Calculations on RuLaSi (space group P4/nmm, no. 129) with r2SCAN+rVV10 yield a bulk modulus B of 77 GPa. With r²SCAN, we obtain for BiTlKF6 (space group P31c, no. 159) a bulk modulus B of 44 GPa. With r²SCAN, we obtain for Ba4Sc2Cr5HfGe2VO8 (space group P4/mmm, no. 123) a density of 6.09 g/cm3, a cohesive energy E_c of 5.45 eV/atom and a DOS at the Fermi level of 0.205 per eV per atom. With GGA-PBEsol, we obtain for the GaNi6Mg (100) surface (space group P4/mmm, no. 123) a surface energy σ of 2.1 J m⁻². With r2SCAN+rVV10, we obtain for Bi2SiS5 (space group I4/mmm, no. 139) a magnetization M of 0.0 μB per atom. With r²SCAN, we obtain for the (111) surface of Al2SiO5 (space group Cmc21) (remark: may be polar) a surface energy σ of 1.7 J m⁻². With r2SCAN+U, we obtain for Mo2AlFeNa2O10 (space group P-6m2, no. 187) a largest atom-resolved magnetic moment of 3.84 μB, a magnetisation μ_0M of 0.00 T and an energy by which FM order is favored over the best competing order of -223 meV per magnetic atom. Calculations on C3O6 (space group P41212, no. 92) with optB86b-vdW yield a V/N of 12 A^3/atom. As measured, C3O6 (Pa-3) has a volume of 14.82 Å³/atom (150 K, diffraction). With r2SCAN+U, we obtain for CuCeCl6 (space group P2/c, no. 13) a formation enthalpy of -1.5 eV/atom. Calculations on Nb2Mn3Be (space group P63/mmc) with r²SCAN yield a formation enthalpy of -0.1 eV/atom. Calculations on FeCo2Se3 (space group R-3c, no. 167) with r2SCAN+rVV10 yield a V/N of 17 A^3/atom. With r2SCAN+U, we obtain for MgCoFe2Mo2O8 (space group C2/m) a density of 5.42 g/cm3 and a decomposition energy ΔE_d (compound minus competing phases) of 9 meV/atom. With r²SCAN, we obtain for MgGa2SiO6 (space group Cmcm) a V/N of 10 A^3/atom. Calculations on Mn3Ca2F10 (space group R-3m, no. 166) with r2SCAN+U yield a formation enthalpy of -3.5 eV/atom. With r²SCAN, we obtain for Hf2Si (space group I4/mcm, no. 140) a density of 11.50 g/cm3, a cohesive energy E_c of 6.59 eV/atom and a DOS at the Fermi level of 0.384 per eV per atom. In experiments on it, the density is 11.7 g/cm³ (tetragonal, calculated from lattice constants). Calculations on Nb2Ge (space group Pnma, no. 62) (non-spin-polarized) with r²SCAN yield a formation enthalpy of -0.5 eV/atom. With r2SCAN+rVV10, we obtain for TlPm2CaN (space group P4/mmm, no. 123) a density of 7.62 g/cm3, a decomposition energy ΔE_d (compound minus competing phases) of -8 meV/atom and a DOS at the Fermi level of 0.17 per eV per atom. With GGA-PBEsol, we obtain for Fe6Hf3H8 (space group I41/a, no. 88) a largest atom-resolved magnetic moment of 1.59 μB, a magnetisation μ_0M of 0.00 T, an abs((N_↑ − N_↓)/(N_↑ + N_↓)) at E_F of 0.00 % and an energy by which FM order is favored over the best competing order of -11 meV per magnetic atom. With r²SCAN, we obtain for MgAl3O (space group P4/nmm) a formation enthalpy of -1.1 eV/atom. Calculations on the SrNaP (001) surface (space group Pnma, no. 62) with r²SCAN yield a surface energy σ of 0.7 J m⁻². Calculations on IrCa3O6 (space group P21/c, no. 14) with HSE yield a calculated smallest direct band-gap energy E_g,dir of 1.85 eV. With r²SCAN, we obtain for Mo2Nb10Sb4H (space group P-4m2, no. 115) a density of 9.18 g/cm3, a cohesive energy E_c of 5.48 eV/atom and a DOS at the Fermi level of 0.426 per eV per atom. With GGA-PBEsol, we obtain for Nb3YC3 (space group Cm, no. 8) a density of 7.06 g/cm3 and a DOS at the Fermi level of 0.31 per eV per atom. Calculations on AuRuTa2 (space group Pmma, no. 51) with r²SCAN yield a formation enthalpy of -0.3 eV/atom.